Simulation summary

rVV10 predicts that NbMoTe₄ [P6̄m2] has a volume per atom of 27.3 Å³/atom.

r2SCAN meta-GGA gives the (100) surface of α-cristobalite-like CO2 [P41212] (8.0 Å film) an electron affinity (EA) of 3.10 eV.

DFT (PBEsol) predicts that H substituting for O (site 2 of 6) in TaNbO5 [P2/m] (1 in 20) has a lattice parameter a of 5.968 Å, a lattice parameter b of 3.625 Å, a unit-cell edge length c of 11.83 Å, a mean dopant–neighbour distance over the 2 closest atoms of 1.921 Å and a relative change in mean atomic volume of 5.040 %.

DFT (PBEsol) gives indium substituting for titanium (site 1 of 2) in HfZrTi₂Se₈ [Pmm2] (substitution level 1/4) (remark: doubtful) a total spin magnetic moment of the cell of 0.095 μ_B and a highest spin moment of any atom of 0.019 μ_B.

PET-OMat-S (machine-learned potential) predicts that AlCu (110) [P4/mmm] (4.0 Å thick film) has a surface formation energy of 1.23 J m-2.

vdW-DF-C09 predicts that yttrium substituting for barium in fluorite-type barium difluoride (substitution level 1/8) (remark: doubtful) has a total spin magnetic moment of the cell of 0.111 μ_B and a highest spin moment of any atom of 0.006 μ_B.

DFT (PBE) predicts that InAlGa₂O₆ [Cm] has a volume per atom of 11.5 Å³/atom.

r2SCAN+D3(BJ) gives Zn₄S₃Te [Amm2] a volume per atom of 21.2 Å³/atom.

DFT (PBE) gives a (112̄0)-oriented film of elemental bismuth (approximately 12 Å thick, with Sn on the outermost Bi sites) a DOS near E_F (about ±0.2 eV) of 0.579 states/eV per atom.

DFT (PBEsol) gives a neutral Te-on-Sb antisite in a sheet of BiSbSeTe2 (20-atom cell) (remark: doubtful) a total spin magnetic moment of the cell of 0.333 μ_B and a highest spin moment of any atom of 0.087 μ_B.

DFT (PBE) predicts that the (100) surface of SrAl4 [I4/mmm] (4.5 Å film) has an E_vac − E_F of 3.73 eV. As measured, SrAl4 (body-centred tetragonal, I4/mmm) has a work function of 3.05 eV (film, (001) face, UPS secondary electron cutoff).

HSE06@PBE predicts that Sn₂GeSiO₈ [Cmm2] has a calculated largest spacing between adjacent energy levels near the Fermi level of 3.318 eV and a calculated E_gap (HOMO-LUMO) of 3.318 eV.

PBE0 gives Ge₇Si [P3m1] a calculated largest spacing between adjacent energy levels near the Fermi level of 1.258 eV and a calculated E_gap (HOMO-LUMO) of 1.258 eV.

DFT (PBEsol) predicts that the neutral aluminum self-interstitial in Ga₃AlP₂As₂ [P3m1] (32 atoms per supercell) has a maximum host-atom displacement of 2.526 Å.

PET-OMAD-S (machine-learned potential) predicts that TaSi₅C₆ [P3m1] has a Voigt–Reuss–Hill shear modulus of 105.4 GPa, a Hill Young's modulus E_H of 270.7 GPa, a c11 of 418.4 GPa, a c12 of 101.9 GPa, a c13 of 93.79 GPa and a c33 of 465.5 GPa.

DFT-LDA gives the (110) surface of potarite (PdHg) [P4/mmm] (12.7 Å film) a DOS near E_F (about ±0.2 eV) of 0.287 states/eV per atom.

DFT (PBEsol) predicts that molybdenum (001) (7.8 Å thick film) has an E_vac − E_F of 4.07 eV. Experiment gives it a work function of 4.4 eV (single crystal, (001) face).

DFT-LDA gives the (100) surface of lautite (CuAsS) [Pnma] (16.9 Å film) (remark: doubtful: the gap is so narrow that the bands may be crossed or inverted) a calculated direct gap E_g,dir of 0.197 eV.

DFT (PBEsol) gives Nb₂Cr₂CN (110) [P4mm] (6.4 Å thick film) (remark: doubtful) a surface formation energy of 2.20 J m-2.

PBE+D3(BJ) gives rock-salt ytterbium(II) sulfide (001) (17.0 Å thick film) (remark: 4f levels left out) a VBM depth below vacuum of 4.95 eV.

HSE06@PBE predicts that alpha-quartz germanium(IV) oxide (0001) [P3₂21] (9.4 Å thick film) has a calculated band gap of 4.90 eV. When bulk GeO2 (hexagonal, quartz type, P3121) is measured, the band gap is 6.6 eV.

PET-OMat-S (machine-learned potential) gives GaInAsSb (112̄0) [P3m1] (4.3 Å thick film) a surface formation energy of 0.34 J m-2.

HSE06 hybrid DFT gives zinc-blende boron monophosphide (110) (9.6 Å thick film) a calculated direct gap E_g,dir of 2.345 eV. In experiments on BP (F-43m), the smallest direct gap is 4.25 eV (film, photo- and electroreflectance).

DFT (PBE) gives CuAl₃ (101̄0) [P3̄m1] (7.3 Å thick film) a DOS near E_F (about ±0.2 eV) of 0.313 states/eV per atom.